Computed values

At the DFT-PBEsol level, sigma-AlTa2 (under 5 GPa) shows an average DOS within approximately ±0.4 eV of the Fermi level of 0.609 states/eV per atom.
According to DFT-PBEsol, rhombohedral Al3ScO6 (space group R-3) has a V/N of 9.8 Å³/atom.
According to RPBE, hexagonal ZnBe5 (space group P6/mmm) has an average DOS within approximately ±0.2 eV of the Fermi level of 0.198 states/eV per atom.
According to SevenNet-0 (machine-learned potential), rhombohedral SnHg3Ca2 (space group R-3m) has an elastic tensor component C44 of 6.93 GPa.
At the DFT (LDA) level, rhombohedral Al2Se3 (space group R-3c) shows a direction-averaged hole mass mh (harmonic mean) of 0.492 m₀.
According to rev-vdW-DF2, Ni2PCl (space group P4mm) has a V/N of 16.3 Å³/atom.
At the MACE-MPA-0 (machine-learned potential) level, SnHf2O6 (space group C222) shows a formation energy of -2.77 eV/atom.
At the WC level, face-centered cubic Ag shows a V/N of 16.9 Å³/atom. When it is measured, the volume is 16.87 Å³/atom (diffraction).